DFT results

N-niobia [C2/m, monoclinic], (001) biaxial strain, ε = -2.4%
functional: hybrid DFT (HSE06)
calculated minimum direct energy gap: 3.732 eV
energy relative to the unstrained structure: 21.68 meV atom⁻¹
average in-plane stress (tensile positive): -10.26 GPa
experimental value: unstrained Nb2O5 (orthorhombic T-phase, Pbam): band gap = 3.42 eV (powder, UV-vis spectroscopy)

PbSn3O8 [Pm, monoclinic], (001) biaxial strain, ε = -1%
functional: CAM-B3LYP
calculated minimum direct energy gap: 4.976 eV
median photon energy hν for optical transitions: 12.79 eV